We ran vdW-DF-C09 on ZrNi2Sb (zirconium nickel antimonide) [Fm-3m] (remark: doubtful: it includes the strain energy of another functional's geometry) and found that its enthalpy of formation is -0.4 eV per atom.

We ran PBEsol on Ca3SeTe2 [P-3m1] (using the Ca3STe2 cell parameters) and found that its bulk modulus B0 is 51 GPa.

When Sn2MgO3 (tin magnesium oxide) [Pmn21] is calculated with BLYP, the directionally averaged hole effective mass (harmonic mean) is 0.592 m_0.

We ran PBEsol on MoAs2 (molybdenum arsenide) [Cmc21] ((001) biaxial strain, ε = +1%) and found that its density of states N(E) averaged over approximately EF ± 0.2 eV is 0.205 states/eV per atom, its energy relative to the unstrained structure is 2.999 meV/atom and its average in-plane normal stress (+ tensile, − compressive) is 2.911 GPa.

When PdNi2 intermetallic [P-3m1] ((0001) biaxial strain, ε = +0.75%) is calculated with PBEsol, the density of states N(E) averaged over approximately EF ± 0.2 eV is 1.681 states/eV per atom, the average vF is 2.527 10⁵ m/s, the spin polarisation near the Fermi level is -77.60 %, the largest atomic spin magnetic moment is 0.740 μ_B, the element-resolved orbital moment for the most magnetic element is 0.067 μ_B and the energy relative to the unstrained structure is 1.573 meV/atom.

We ran GW (G0W0@r2SCAN) on Hf3ZrS5Se3 [P3m1] and found that its computed minimum vertical band gap is 1.961 eV.

We ran r²SCAN on Cs2AlH4F [P4/mmm] and found that its enthalpy of formation is -0.9 eV per atom.

When Pt4Ni3Sn intermetallic [I4/mmm] (moments aligned ferromagnetically) is calculated with PBEsol, the cell length a is 3.894 angstrom, the lattice parameter c is 14.63 angstrom, the ρ is 16.10 g/cc and the nearest-neighbor distance averaged over all atoms is 2.627 angstrom.

When HfTiV2N4 [Pmm2] (+1.6% uniaxial strain along [001]) is calculated with r²SCAN, the distance from titanium to the furthest atom in its first coordination sphere is 2.219 angstrom and the mean transverse normal strain is -0.366 %.

We ran r2SCAN+D3(BJ) on HfTa2Te6 (hafnium tantalum telluride) [C2/m] (at a pressure of 1 GPa) and found that its V/N is 27 Å³/atom.

When CS2 [Cmce] (at a pressure of 0.5 GPa) is calculated with r2SCAN+D3(BJ), the V/N is 24 Å³/atom.

We ran HSE06 on SrGeP2O8 [C2/m] (-2.4% biaxial strain in the (001) plane) and found that its strong-absorption edge at α = 10 × 10⁴ cm⁻¹ is 8.003 eV, its R at 589 nm is 5.940 %, its index of refraction at 589 nm is 1.645, its imaginary refractive index (589 nm) is 0.000, its index of refraction at 193 nm is 1.791 and its imaginary refractive index (193 nm) is 0.000.

We ran PBEsol on InAlS3 (indium aluminum sulfide) [P63/mmc] ((10-10) biaxial strain, ε = -2%) and found that its lowest zone-centre optic mode frequency (negative when imaginary) is 47.21 cm-1.

We ran r²SCAN on CePtPO [P4/nmm] and found that its R at 589 nm is 32.77 %, its index of refraction at 589 nm is 1.200, its imaginary refractive index (589 nm) is 1.516, its index of refraction at 193 nm is 2.067 and its imaginary refractive index (193 nm) is 1.528.

When Co2C (cobalt carbide) [Pbcn] (using the Co2N cell parameters) is calculated with HSE06, the computed electronic band gap is 0.0 eV.

When B6As5Sb [Pm] is calculated with PBEsol, the directionally averaged hole effective mass (harmonic mean) is 0.238 m_0 and the optical transition energy (median) is 5.350 eV.

We ran HSE06 on Cs2Rb2HgSb2 (cesium rubidium mercury antimonide) [R-3m] ((0001) biaxial strain, ε = +2%) and found that its V/N is 55 Å³/atom.

We ran HSE06 on BaSe2O [P-421m] and found that its computed minimum vertical band gap is 1.191 eV.

Measurements on unstrained Ag2ZnSiO4 (Pc) find a volume of 12.98 Å³/atom (diffraction). When Ag2ZnSiO4 [Pc] ((010) biaxial strain, ε = +1%) is calculated with PET-OMAD-S (machine-learned potential), the V/N is 13 Å³/atom.

When CaNiBr6 (calcium nickel bromide) [R-3] is calculated with SCAN+rVV10, the directionally averaged hole effective mass (harmonic mean) is 2.114 m_0.

In the lab, unstrained NbTe2 (C2/m) shows a band gap of 0 eV (a metal, no gap). When NbTe2 (niobium telluride) [P-6m2] (-3% axial strain along [1-100] at fixed cross-section) is calculated with HSE06+D3(BJ), the computed electronic band gap is 0.0 eV.

We ran r²SCAN on Ta3Pb intermetallic [I-42m] ((110) biaxial strain, ε = -3%) and found that its cell length a is 10.66 angstrom, its lattice parameter c is 5.530 angstrom, its ρ is 15.90 g/cc, its nearest-neighbor distance averaged over all atoms is 2.769 angstrom, its minimum distance from Ta to its nearest neighbors is 2.656 angstrom and its distance from tantalum to the furthest atom in its first coordination sphere is 3.230 angstrom.

We ran PET-OMat-S (machine-learned potential) on Nb2Ru5Co intermetallic [Pmmm] and found that its lowest zone-centre optic mode frequency (negative when imaginary) is 123.6 cm-1.

We ran r2SCAN+rVV10 on SnBiS (tin bismuth sulfide) [C2/m] and found that its ρ is 6.608 g/cc, its nearest-neighbor distance averaged over all atoms is 2.609 angstrom, its cell length a is 15.31 angstrom, its unit-cell edge length b is 3.520 angstrom, its lattice parameter c is 7.379 angstrom and its lattice angle β of the conventional cell is 114.6 deg.